When Rh₅Co₃Cr (Imm2, No. 44) is calculated with MACE-MPA-0 (machine-learned potential), the volume is 13.0 Å3/atom.
We ran DFT-PBEsol on Al₂In₂N₃P (Cmm2, No. 35) and found that its volume is 14.9 Å3/atom.
When Sn₂Sr₃Ba₃Te₈ (Pm, No. 6) is calculated with DFT-PBEsol, the volume is 37.7 Å3/atom.
We ran DFT-r2SCAN on Cs₂GeF₂BrCl₃ (Fmm2, No. 42) and found that its volume is 29.2 Å3/atom.
When Ir₂SbAsS₂ (P2₁, No. 4) is calculated with PET-OMat-S (machine-learned potential), the volume is 17.9 Å3/atom.
We ran PET-OMat-S (machine-learned potential) on In₄Ag₈YCe₃ (Pm-3m, No. 221) and found that its volume is 22.4 Å3/atom.
When AlIn₂N₂P (Imm2, No. 44) is calculated with PET-OMAD-S (machine-learned potential), the volume is 14.1 Å3/atom.
When PbSn₃F₁₂ (P4/mmm, No. 123) is calculated with DFT-r2SCAN, the volume is 21.5 Å3/atom.
We ran PET-MAD-S 1.6 (machine-learned potential) on ZnCaAs (C2/m, No. 12) and found that its volume is 22.7 Å3/atom.
We ran SevenNet-l3i5 (machine-learned potential) on Al₂InC (C2/m, No. 12) and found that its volume is 17.4 Å3/atom.
We ran PET-OMAD-S (machine-learned potential) on Mg5HfAg4 (P4/mmm) and found that its volume is 18.4 Å3/atom.
We ran MACE-MPA-0 (machine-learned potential) on PdCoFe₁₀ (C2/m, No. 12) and found that its volume is 12.2 Å3/atom.
When Bi₄SSe₅ (Cm, No. 8) is calculated with HSE06+D3, the volume is 28.7 Å3/atom.
When half-Heusler CoTiAs is calculated with DFT-r2SCAN, the volume is 14.4 Å3/atom.
We ran DFT-PBEsol on germanium selenide (P6₃/mmc, No. 194) and found that its volume is 21.7 Å3/atom. As measured, GeSe (Pnma) has a volume of 22.57 Å³/atom (diffraction).
When Zn₂CaRb₂Se₄ (C2/m, No. 12) is calculated with DFT-r2SCAN, the volume is 28.2 Å3/atom.
When ZnBeS₂ (Cm, No. 8) is calculated with DFT-HSE06, the volume is 17.1 Å3/atom.
When NbTaS₅ (C2, No. 5) is calculated with PET-OMAD-S (machine-learned potential), the volume is 20.3 Å3/atom.
When Hf2FeIn (P4/mmm) is calculated with MACE-MPA-0 (machine-learned potential), the volume is 18.6 Å3/atom.
When Al₄Pt₄NiCoTi₂ (Cm, No. 8) is calculated with MACE-MPA-0 (machine-learned potential), the volume is 14.3 Å3/atom.
We ran PET-OMat-S (machine-learned potential) on Mg8SiGe3 (Pm-3m) and found that its volume is 21.8 Å3/atom.
When AlRu₄Ta₃ (R-3m, No. 166) is calculated with MACE-MPA-0 (machine-learned potential), the volume is 15.2 Å3/atom.
We ran MACE-MPA-0 (machine-learned potential) on Co2B (I4/mmm) and found that its volume is 9.5 Å3/atom. In experiments on Co2B (I4/mcm), the volume is 8.85 Å³/atom (diffraction).
We ran DFT-PBEsol on PtSrF₆ (R-3m, No. 166) and found that its volume is 13.2 Å3/atom.
We ran PET-MAD-S 1.6+D3(BJ) (machine-learned potential) on SrB6 (Pm-3m) and found that its volume is 10.3 Å3/atom.
When ReMoS₄ (C2/m, No. 12) is calculated with rev-vdW-DF2, the volume is 18.4 Å3/atom.
When GaCd₂AgS₄ (I-42m, No. 121) is calculated with DFT-PBEsol, the volume is 22.8 Å3/atom. In the lab, GaCd2AgS4 (Pmn21) shows a volume of 23.30 Å³/atom (293 K, diffraction).
When CoAg₂Ba₂O₂Se₂ (I4/mmm, No. 139) is calculated with DFT-PBEsol, the volume is 19.0 Å3/atom. When it is measured, the volume is 19.85 Å³/atom (298 K, diffraction).
We ran PET-MAD-S 1.6+D3(BJ) (machine-learned potential) on Cs2NaLiGe2F12 (C2) and found that its volume is 17.4 Å3/atom.
We ran DFT-r2SCAN on BiGaSr₄ (C2/c, No. 15) and found that its volume is 40.5 Å3/atom.
When Nb₂PdSe₆ (C2/m, No. 12) is calculated with r2SCAN+D3(BJ), the volume is 22.0 Å3/atom.
We ran PET-OMat-S (machine-learned potential) on Rb2UO4 (I4/mmm) and found that its volume is 19.5 Å3/atom.